1. TiP4 (Cmmm): r2SCAN electronic density of states near the Fermi level (within about 0.4 eV) 0.410 states/eV per atom
2. TlHBr2 (I4/mcm): GLLB-SC mh* (harmonic average over directions) 0.706 m0
3. C7H10O5 (P1), at 4 GPa: MACE-MPA-0+D3(BJ) (machine-learned potential) (remark: doubtful: it relaxed to a cell whose proportions differ from the given one's by over 8%; without LO-TO splitting) top zone-centre optical mode 3086 cm⁻¹
4. InB6N4Sb3 (Imm2): r2SCAN volume 12.0 A^3/atom
5. Mg2VO3 (P-3m1): rSCAN (remark: doubtful: a missing or small moment may come from starting with too little spin, or none) enthalpy of formation -2.63 eV/atom
6. La6InSe8 (Fm-3m): r2SCAN bulk modulus K 60 GPa
7. In4PAs2Sb (P-4m2): HSE06 (remark: doubtful: it includes the strain energy of another functional's geometry) enthalpy of formation -0.30 eV/atom
8. Ag3Zn6Ga2BO12 (I222), +2.25% biaxial strain in the (010) plane: SOGGA11 strain energy 3.088 meV/atom, mean in-plane stress (negative in compression) 1.885 GPa
9. Gd2Cu2AlGa5 (Amm2): PET-OMat-S (machine-learned potential) enthalpy of formation -0.48 eV/atom
10. YLuCr2O8 (I-4m2), spins ferromagnetic: HSE06 total magnetic moment per atom 0.17 Bohr magnetons per atom
11. SrPb2 (P2_1/m): PBEsol enthalpy of formation -0.39 eV/atom
12. RbAuF4 (P4/mmm), on the lattice of CsAuF4: LDA electronic density of states near the Fermi level (within about 0.2 eV) 0.158 states/eV per atom
13. AgC4N3 (Ima2): LC-ωPBE calculated direct band gap 10.07 eV
14. Sr2Ca2AsBiO (I4mm), -1.5% biaxial strain in the (110) plane: PET-OMat-S+D3(BJ) (machine-learned potential) strain energy 4.394 meV/atom, mean in-plane stress (negative in compression) -1.853 GPa
15. Ga2AlN2P (P3m1), at 10 GPa: PBEsol electronic density of states near the Fermi level (within about 0.2 eV) 0.114 states/eV per atom
16. Ba3Mg3In2Ga (P-62m), +3% biaxial strain in the (11-20) plane, other dimensions held: r²SCAN+SOC electronic density of states near the Fermi level (within about 0.2 eV) 0.909 states/eV per atom, strain energy 10.89 meV/atom, mean in-plane stress (negative in compression) 1.685 GPa
17. CoAl2 (Fddd): PBEsol+DMFT largest long-lived d-shell local moment in the paramagnetic state 0.151 μB, highest instantaneous on-site magnetic moment of the d electrons 1.321 μB, quasi-particle mass in units of the bare band mass 1.250
18. WFe2Ni (P4/mmm), +1.6% biaxial strain in the (001) plane: PBEsol+SOC total magnetic moment per atom 0.41 Bohr magnetons per atom
19. RuAl2 (Fddd), +1.2% uniaxial strain along [010]: sX-LDA calculated bandgap energy 0.22 eV; vs experiment: unstrained RuAl2 (Fddd): band gap 0.3 eV (polycrystal, 95% dense, Arrhenius fit of resistivity above 500 K)
20. LuBiO4 (P2_1/c), -0.5% uniaxial strain along [001]: AK13 calculated bandgap energy 1.51 eV
21. Hf2RePt (P4/mmm): optB88-vdW (remark: doubtful: differences from other cells or methods may come from unequal k-meshes, smearings or other settings) C44 75.63 GPa
22. Ga7AlN8 (Cm), at 8 GPa: PBEsol calculated bandgap energy 2.38 eV
23. TiRu4In (F-43m): AM05 electronic density of states near the Fermi level (within about 0.2 eV) 1.141 states/eV per atom
24. TiNi3Si2 (P-6m2): r2SCAN volume 12.1 A^3/atom